First-principles data

Y3AgGa12 (P4/mmm, no. 123), neutral Ag antisite on the Y site (Ag(Y)) (site 2 of 2), vs. pure elements, 32 atoms/cell
functional: DFT-PBEsol
ΔE_f: 2.9 eV

CaAu2Si2 (I4/mmm, no. 139)
functional: DFT-r2SCAN
volume per atom: 19 A^3/atom
expt.: volume 18.70 Å³/atom (diffraction)

AuAg5In2 (Pbam, no. 55), Cd-on-Ag substitution (Cd(Ag)) (site 3 of 3), site fraction 1/20
functional: DFT-PBEsol
DOS within ~0.4 eV of E_F: 0.281 states/eV per atom

wurtzite ZnS (P63mc), Sb substituting for Zn, 5.56% Sb
functional: DFT-PBEsol
calculated maximum gap around the Fermi energy: 1.391 eV
calculated gap between the highest occupied and lowest unoccupied levels: 0.000 eV
expt.: undoped ZnS (2H, P63mc): band gap 3.91 eV (2 K, gap at Gamma)